Computed values

Experiment gives B (phase not stated) a shear modulus of 180 GPa (vapour-deposited filament with thin tungsten boride core, amorphous to extremely fine-grained) and a Young's modulus of 400 GPa (fiber, tensile). When alpha-rhombohedral B is calculated with r2SCAN, the shear modulus is 210 GPa and the Young's modulus is 476 GPa.

When Ca3 Mg2 O3 Ru1 in P4/nmm is calculated with r²SCAN+rVV10, the shear modulus is 66 GPa and the Young's modulus is 163 GPa.

We ran r²SCAN+rVV10 on Al2SnTe in I-42d and found that its shear modulus is 26 GPa and its Young's modulus is 66 GPa.

As measured, TiSi2 (C49, Cmcm) has a Young's modulus of 142 GPa (film, wafer curvature). As measured, TiSi2 (Fddd) has a shear modulus of 116.9 GPa (single crystal, Hill average of Nakamura's measured elastic constants). We ran PBEsol on C49 TiSi2 and found that its shear modulus is 116 GPa and its Young's modulus is 273 GPa.